molybdenum mononitride [P-6m2]
functional: DFT-r2SCAN
E_form: -0.4 eV/atom
measured: MoN (phase not stated): formation enthalpy = -70 kJ/mol

dicalcium magnesium disilicate [P2_1/c]
functional: DD-r²SCANH
difference between the lowest direct and fundamental band gaps (E_dir − E_g) in DD-r2SCANH: 0.00 eV

Li4Sr3Ge2N6 [C2/m]
functional: DFT-r2SCAN
G: 59 GPa
modulus of elasticity in tension: 146 GPa

CaZrSiO5 [P-1]
functional: DFT-HSE06
calculated E_g (direct): 6.29 eV

ordered Rb0.5Na0.5FeO2 [P2_1]
functional: DFT-r2SCAN
average volume per atom: 15 Å³ per atom

spinel manganese thiochromite [Fd-3m]
functional: DFT-PBE
calculated E_g (direct): 0.35 eV

Ca2FeO3Cl [P4/nmm]
functional: DFT-PBE
average volume per atom: 15 Å³ per atom
measured: volume = 14.44 Å³/atom (diffraction)

CsTi4Sb12 [Im-3]
functional: DFT-r2SCAN
max. atomic moment: 0.87 μB
magnetisation μ_0M: 0.00 T
absolute spin polarisation at the Fermi level: 0.0 %
energy of the lowest non-ferromagnetic order relative to the ferromagnetic state: -7 meV per magnetic atom